Calculated properties

Au$_{2}$P$_{3}$ [C2/m, #12] by GGA-PBEsol → lattice constant a 5.856 Å, lattice parameter b 14.53 Å, c-axis lattice parameter 4.678 Å, theoretical density 8.619 g cm⁻³, ⟨d$_{NN}$⟩ 2.262 Å, interaxial angle β in the conventional cell 109.5 degrees; vs experiment: a = 5.863, b = 14.439, c = 4.674 Å (X-ray diffraction, on the paper's own axes)
hexagonal-diamond germanium [P6$_{3}$/mmc, #194] by GGA-PBEsol → lattice constant a 4.000 Å, c-axis lattice parameter 6.588 Å, theoretical density 5.285 g cm⁻³, ⟨d$_{NN}$⟩ 2.453 Å; vs experiment: Ge (Fd-3m): density = 5.323 g/cm³ (at STP); Ge (P63/mmc): a = 3.986, c = 6.577 Å (nanostructure, synchrotron X-ray diffraction)
TaNb$_{2}$VO$_{10}$ [Pm, #6], -2.25% (001) biaxial strain by GGA-PBEsol → lattice constant a 3.836 Å, lattice parameter b 3.687 Å, c-axis lattice parameter 12.90 Å, theoretical density 5.258 g cm⁻³, ⟨d$_{NN}$⟩ 1.832 Å, minimum first-shell coordination distance d$_{min}$ of V 1.611 Å
zinc metastannate [C2/m, #12], ε_[001] = +4.5%, uniaxial by GGA-PBE → lattice constant a 12.81 Å, lattice parameter b 3.269 Å, c-axis lattice parameter 6.452 Å, theoretical density 5.923 g cm⁻³, ⟨d$_{NN}$⟩ 2.000 Å, minimum first-shell coordination distance d$_{min}$ of O 1.937 Å
ordered LiTa$_{0.5}$Nb$_{0.5}$O$_{3}$ [C2, #5], -1% (100) biaxial strain by r2SCAN meta-GGA → lattice constant a 5.067 Å, lattice parameter b 9.532 Å, c-axis lattice parameter 4.989 Å, theoretical density 5.428 g cm⁻³, ⟨d$_{NN}$⟩ 1.984 Å, minimum first-shell coordination distance d$_{min}$ of Li 2.058 Å
MgZn4O5 [R-3m], -1% biaxial strain in the (0001) plane by r2SCAN meta-GGA → lattice constant a 2.984 Å, c-axis lattice parameter 37.15 Å, theoretical density 6.360 g cm⁻³, ⟨d$_{NN}$⟩ 2.116 Å, minimum first-shell coordination distance d$_{min}$ of Zn 2.127 Å, d$_{max}$ from Zn to its first coordination shell 2.137 Å
alpha-bismuth monoiodide by rev-vdW-DF2 → lattice constant a 14.54 Å, lattice parameter b 4.402 Å, c-axis lattice parameter 20.13 Å, theoretical density 6.937 g cm⁻³, ⟨d$_{NN}$⟩ 3.100 Å, interaxial angle β in the conventional cell 92.76 degrees
KBr [Pm-3m], at 4 GPa by GGA-PBEsol → lattice constant a 3.741 Å, theoretical density 3.774 g cm⁻³, ⟨d$_{NN}$⟩ 3.240 Å, minimum first-shell coordination distance d$_{min}$ of K 3.240 Å, d$_{max}$ from K to its first coordination shell 3.240 Å, volume strain ε$_{V}$ -13.90 %; vs experiment: KBr (Fm-3m) at ambient pressure: density = 2.756 g/cm³ (single crystal)
Fe7Co [Immm] by GGA-PBEsol → lattice constant a 2.798 Å, lattice parameter b 3.948 Å, c-axis lattice parameter 15.84 Å, theoretical density 8.540 g cm⁻³, ⟨d$_{NN}$⟩ 2.419 Å, minimum first-shell coordination distance d$_{min}$ of Fe 2.418 Å
ordered Ga$_{0.5}$Al$_{0.5}$P [Cm, #8], +1% (010) biaxial strain by GGA-PBE → lattice constant a 20.36 Å, lattice parameter b 3.866 Å, c-axis lattice parameter 6.453 Å, theoretical density 3.112 g cm⁻³, ⟨d$_{NN}$⟩ 2.388 Å, minimum first-shell coordination distance d$_{min}$ of Ga 2.391 Å
Ba$_{2}$CuTeSe$_{6}$ [I4/m, #87], at p = 1 GPa by r2SCAN meta-GGA → lattice constant a 6.717 Å, c-axis lattice parameter 12.45 Å, theoretical density 5.555 g cm⁻³, ⟨d$_{NN}$⟩ 2.704 Å, minimum first-shell coordination distance d$_{min}$ of Cu 2.378 Å, d$_{max}$ from Cu to its first coordination shell 2.378 Å
MnZnTe$_{2}$ [P-4m2, #115], +1.5% (001) biaxial strain by GGA-PBEsol → lattice constant a 4.349 Å, c-axis lattice parameter 6.075 Å, theoretical density 5.427 g cm⁻³, ⟨d$_{NN}$⟩ 2.649 Å, minimum first-shell coordination distance d$_{min}$ of Te 2.645 Å, d$_{max}$ from Te to its first coordination shell 2.660 Å
PbCdS$_{2}$ [I4/mcm, #140], at p = 6 GPa by r2SCAN meta-GGA → lattice constant a 7.061 Å, c-axis lattice parameter 6.708 Å, theoretical density 7.622 g cm⁻³, ⟨d$_{NN}$⟩ 2.679 Å, minimum first-shell coordination distance d$_{min}$ of S 2.551 Å, d$_{max}$ from S to its first coordination shell 2.551 Å
VTaO$_{4}$ [Cmmm, #65], -0.5% (100) biaxial strain by GGA-PBE → lattice constant a 6.629 Å, lattice parameter b 6.708 Å, c-axis lattice parameter 3.021 Å, theoretical density 7.316 g cm⁻³, ⟨d$_{NN}$⟩ 2.001 Å, minimum first-shell coordination distance d$_{min}$ of V 2.004 Å
TiMoN2 [P-3m1] by GGA-PBE → lattice constant a 2.864 Å, c-axis lattice parameter 5.568 Å, theoretical density 7.212 g cm⁻³, ⟨d$_{NN}$⟩ 2.146 Å, minimum first-shell coordination distance d$_{min}$ of Ti 2.131 Å, d$_{max}$ from Ti to its first coordination shell 2.131 Å
PbSiGe$_{2}$ [P3m1, #156], -1.5% (0001) biaxial strain by GGA-PBE → lattice constant a 4.136 Å, c-axis lattice parameter 7.152 Å, theoretical density 5.964 g cm⁻³, ⟨d$_{NN}$⟩ 2.503 Å, minimum first-shell coordination distance d$_{min}$ of Pb 2.678 Å, d$_{max}$ from Pb to its first coordination shell 2.787 Å
ordered Cd$_{0.5}$Hg$_{0.5}$BrI [P-4m2, #115], ε_[110] = -0.5%, uniaxial by PBE+D3(BJ) → lattice constant a 4.311 Å, c-axis lattice parameter 11.84 Å, theoretical density 5.482 g cm⁻³, ⟨d$_{NN}$⟩ 2.741 Å, minimum first-shell coordination distance d$_{min}$ of Cd 2.803 Å, d$_{max}$ from Cd to its first coordination shell 2.803 Å
LaTiNO$_{2}$ [Pmma, #51] by r2SCAN meta-GGA → lattice constant a 5.618 Å, lattice parameter b 3.852 Å, c-axis lattice parameter 5.680 Å, theoretical density 6.289 g cm⁻³, ⟨d$_{NN}$⟩ 2.082 Å
Ga2AlN3 [P3m1] by GGA-PBEsol → lattice constant a 3.158 Å, c-axis lattice parameter 15.37 Å, theoretical density 5.215 g cm⁻³, ⟨d$_{NN}$⟩ 1.920 Å
high-temperature hexagonal cesium trichlorocuprate(II), at p = 1 GPa by GGA-PBE → lattice constant a 7.176 Å, c-axis lattice parameter 5.959 Å, theoretical density 3.785 g cm⁻³, ⟨d$_{NN}$⟩ 2.675 Å, minimum first-shell coordination distance d$_{min}$ of Cl 2.447 Å, d$_{max}$ from Cl to its first coordination shell 2.447 Å; vs experiment: CsCuCl3 (α, P63/mmc) at ambient pressure: a = 7.212, c = 6.141 Å (single crystal, 430 K, X-ray diffraction)
B$_{6}$N$_{5}$As [R32, #155] by rev-vdW-DF2 → lattice constant a 4.623 Å, c-axis lattice parameter 19.79 Å, theoretical density 2.853 g cm⁻³, ⟨d$_{NN}$⟩ 1.514 Å, minimum first-shell coordination distance d$_{min}$ of As 1.821 Å, d$_{max}$ from As to its first coordination shell 1.821 Å
Co$_{2}$NiSi$_{6}$ [Immm, #71], at p = 10 GPa by GGA-PBE → lattice constant a 3.734 Å, lattice parameter b 5.283 Å, c-axis lattice parameter 11.19 Å, theoretical density 5.189 g cm⁻³, ⟨d$_{NN}$⟩ 2.278 Å, minimum first-shell coordination distance d$_{min}$ of Ni 2.296 Å
Ho$_{3}$CdNiS$_{7}$ [P6$_{3}$, #173] by GGA-PBE → lattice constant a 9.692 Å, c-axis lattice parameter 6.127 Å
In2SeS [P-6m2] by PBE+D3(BJ) → lattice constant a 3.956 Å, c-axis lattice parameter 16.48 Å, theoretical density 5.066 g cm⁻³, ⟨d$_{NN}$⟩ 2.598 Å, minimum first-shell coordination distance d$_{min}$ of S 2.553 Å, d$_{max}$ from S to its first coordination shell 2.553 Å
ordered W$_{0.5}$Mo$_{0.5}$N [P3m1, #156] by r2SCAN meta-GGA → lattice constant a 2.848 Å, c-axis lattice parameter 23.02 Å, theoretical density 12.64 g cm⁻³, ⟨d$_{NN}$⟩ 2.159 Å, minimum first-shell coordination distance d$_{min}$ of N 2.125 Å, d$_{max}$ from N to its first coordination shell 2.259 Å
cubic zirconium oxide [Fm-3m, #225] by GGA-PBEsol → lattice constant a 5.054 Å, theoretical density 6.341 g cm⁻³, ⟨d$_{NN}$⟩ 2.188 Å, minimum first-shell coordination distance d$_{min}$ of Zr 2.188 Å, d$_{max}$ from Zr to its first coordination shell 2.188 Å; vs experiment: a = 5.07 Å (fluorite), density = 5.89 g/cm³ (cubic, single crystal)
Hf$_{3}$Al$_{3}$C$_{5}$ [P6$_{3}$/mmc, #194] by r2SCAN meta-GGA → lattice constant a 3.319 Å, c-axis lattice parameter 27.39 Å, theoretical density 8.600 g cm⁻³, ⟨d$_{NN}$⟩ 2.126 Å
LiGaS2 [P-3m1], -1.5% biaxial strain in the (0001) plane by GGA-PBEsol → lattice constant a 3.462 Å, c-axis lattice parameter 6.058 Å, theoretical density 3.717 g cm⁻³, ⟨d$_{NN}$⟩ 2.474 Å, minimum first-shell coordination distance d$_{min}$ of S 2.437 Å, d$_{max}$ from S to its first coordination shell 2.582 Å; vs experiment: unstrained LiGaS2 (Pna21): density = 2.94 g/cm³ (calculated X-ray density)
GeSiO4 [P21], at 4 GPa by r2SCAN meta-GGA → lattice constant a 4.645 Å, lattice parameter b 8.003 Å, c-axis lattice parameter 4.931 Å, theoretical density 3.370 g cm⁻³, ⟨d$_{NN}$⟩ 1.627 Å, minimum first-shell coordination distance d$_{min}$ of Si 1.595 Å
Ti2CS2 [I4/mmm], at 8 GPa by PBE+D3(BJ) → lattice constant a 4.013 Å, c-axis lattice parameter 9.042 Å, theoretical density 3.919 g cm⁻³, ⟨d$_{NN}$⟩ 2.201 Å, minimum first-shell coordination distance d$_{min}$ of C 2.007 Å, d$_{max}$ from C to its first coordination shell 2.007 Å
ordered Cd$_{0.5}$Zn$_{0.5}$S$_{0.5}$Se$_{0.5}$ [Pmc2$_{1}$, #26] by GGA-PBEsol → lattice constant a 3.994 Å, lattice parameter b 7.043 Å, c-axis lattice parameter 6.668 Å, theoretical density 5.114 g cm⁻³, ⟨d$_{NN}$⟩ 2.418 Å, minimum first-shell coordination distance d$_{min}$ of Cd 2.526 Å
ordered PbZr$_{0.5}$Ti$_{0.5}$O$_{3}$ [Pmm2, #25] by GGA-PBE → lattice constant a 4.022 Å, lattice parameter b 7.965 Å, theoretical density 7.479 g cm⁻³, ⟨d$_{NN}$⟩ 2.039 Å